First-principles data

[r2SCAN] VZn2 (P6/mmm) (remark: not the ground state; doubtful): density of states within about 0.2 eV of the Fermi level = 0.736 states/eV per atom, mean Fermi velocity = 2.167 10⁵ m/s, Drude plasma energy (mean over directions) = 2.805 eV, Drude plasma energy (in the basal plane) = 1.764 eV, Drude plasma energy (along c) = 4.169 eV, resistivity times mean free path, ρλ (mean over directions) = 19.36 10⁻¹⁶ Ω m²
[r2SCAN] ordered Hf₀.₅Ti₀.₅O₂ (Pmc2₁, No. 26): lattice constant a = 3.860 Å, lattice constant b = 9.329 Å, lattice constant c = 6.132 Å, density = 4.367 g/cm³, mean distance to the nearest neighbour = 1.894 Å [measured: Hf0.5Ti0.5O2 (Pbcn): density 7.21 g/cm³]
[PET-OMat-S (machine-learned potential)] In₆P₃Sb₂As (C2/m, No. 12): transverse speed of sound in a polycrystal = 1.917 km/s, elastic Debye temperature = 221.0 K
[r2SCAN] SnMgRb₂Se₄ (I4̄, No. 82): lowest optical phonon at the zone centre (negative if imaginary) = 35.62 cm⁻¹, mean electronic relative permittivity = 4.407, long-wavelength refractive index (mean over directions) = 2.099, birefringence (extraordinary less ordinary index) = -0.078
[PBEsol] AgKF₂ (P6₃/mmc, No. 194), -3% isotropic strain within the (112̄0) plane: energy relative to the unstrained cell = 5.455 meV/atom, mean in-plane stress, positive in tension = -1.806 GPa
[PBEsol] La₂O₃ (Pnma, No. 62): volume = 15 Å³ per atom [measured: La2O3 (Ia-3): volume 18.62 Å³/atom (diffraction)]
[HSE06] Al₂CuAuSe₄ (I4̄, No. 82), sheared by +1.12% between the [100] and [001] axes: calculated smallest direct gap = 1.757 eV, energy relative to the unstrained cell = 0.274 meV/atom, shear stress = 0.341 GPa
[r2SCAN+rVV10] PtSiO₃ (C2/m, No. 12): mean electron effective mass = 1.14 electron masses
[PBEsol] Li₂NaP (R3m, No. 160) (remark: doubtful): lowest optical phonon at the zone centre (negative if imaginary) = 129.1 cm⁻¹
[optB88-vdW] WYB₄ (P6/mmm, No. 191): calculated band gap = 0.0 eV
[PBEsol] CuNi₂Ta (Pmmm, No. 47): volume = 12 Å³ per atom
[PET-MAD-S 1.6 (machine-learned potential)] GaAl2B2N5 (Cm), +3.6% shear strain between [001] and [010]: energy relative to the unstrained cell = 6.179 meV/atom, shear stress = 6.278 GPa
[PBEsol] InAgGeTe₂S₂ (C2, No. 5): hole mass (harmonic mean over directions) = 0.236 m_e, shear modulus (Hill average) = 14.57 GPa, Young's modulus (Hill average) = 37.54 GPa, highest zone-centre vibration of the computed cell = 350.9 cm⁻¹, energy of mixing from AgInGeS4 and AgInGeTe4 in the I-4 structure = 11.84 meV/atom, Poisson's ratio (Hill average) = 0.288
[r2SCAN] PdNi4AlP (P4/mmm): resistivity from phonons at 300 K (in the basal plane) = 14.54 μΩ cm, resistivity from phonons at 300 K (along c) = 8.659 μΩ cm, electron-phonon coupling constant λ = 0.100, electrons' mean free path at 300 K = 25.83 nm
[HSE06] CuMg₂N₂ (C2/m, No. 12): volume = 13 Å³ per atom
[PET-OMAD-S (machine-learned potential)] LaNbO4 (P2/c): volume = 14 Å³ per atom [measured: LaNbO4 (C2/c): volume 13.95 Å³/atom (diffraction)]
[LDA+SOC] AlCsTe₂ (Ama2, No. 40) (remark: doubtful: it includes the strain energy of another functional's geometry): formation energy = -0.8 eV per atom
[r2SCAN] PtCd5 (Cmmm), on the lattice of PtAu5: density of states within about 0.2 eV of the Fermi level = 0.228 states/eV per atom
[PBEsol] YSrSi (P4/nmm, No. 129): formation energy = -0.5 eV per atom
[PBEsol] BaCuSn2Ge (I4mm): density of states within about 0.4 eV of the Fermi level = 0.278 states/eV per atom, shear modulus (Hill average) = 33.60 GPa, Young's modulus (Hill average) = 85.13 GPa, elastic constant C11 = 97.22 GPa, elastic constant C12 = 45.59 GPa, elastic constant C13 = 40.91 GPa
[HSE06] ZrSrP₂O₈ (C2/m, No. 12): elastic Debye temperature = 461.6 K
[OFR2] PtHf₂H₂ (I4/mmm, No. 139): calculated band gap = 0.0 eV
[WC] HgMgTeSe (Pmm2, No. 25): highest zone-centre vibration of the computed cell = 272.2 cm⁻¹
[PBEsol+DMFT] HfVWSi6 (Fmm2): largest lasting moment of a d shell in the paramagnet = 0.067 μB, largest instantaneous moment of a d shell = 1.843 μB, mass enhancement of the quasiparticles = 1.062
[PBEsol] GaAl₂PtSr₂ (P6̄m2, No. 187): calculated band gap = 0.0 eV
[PBEsol] TaLi₃Se₂Te₂ (Cmm2, No. 35), uniaxial [010] strain of +1.5%, laterally clamped: calculated band gap = 2.0 eV
[r2SCAN] MoCoPt2 (Cmcm): density of states within about 0.4 eV of the Fermi level = 0.868 states/eV per atom, spin polarisation near the Fermi level = 1.82 %, highest zone-centre vibration of the computed cell = 228.8 cm⁻¹, largest spin moment on one atom = 1.937 μB, energy of mixing from MoCo3 and MoPt3 in the P63/mmc structure = -52.85 meV/atom
[LAK] RuPbTeO₆ (P312, No. 149), under an applied pressure of 2.5 GPa: volume = 14 Å³ per atom
[HSE06+D3(BJ)] BiSb₃Se₆ (Cm, No. 8): volume = 27 Å³ per atom
[PBEsol] Mo₂LaSi₂C (P4/mmm, No. 123): density of states within about 0.2 eV of the Fermi level = 0.486 states/eV per atom
[HSE06] ZnPbS₂ (Pmn2₁, No. 31): calculated band gap = 2.3 eV
[r2SCAN+SOC] InCu₂Mg₃ (P4/mmm, No. 123): volume = 18 Å³ per atom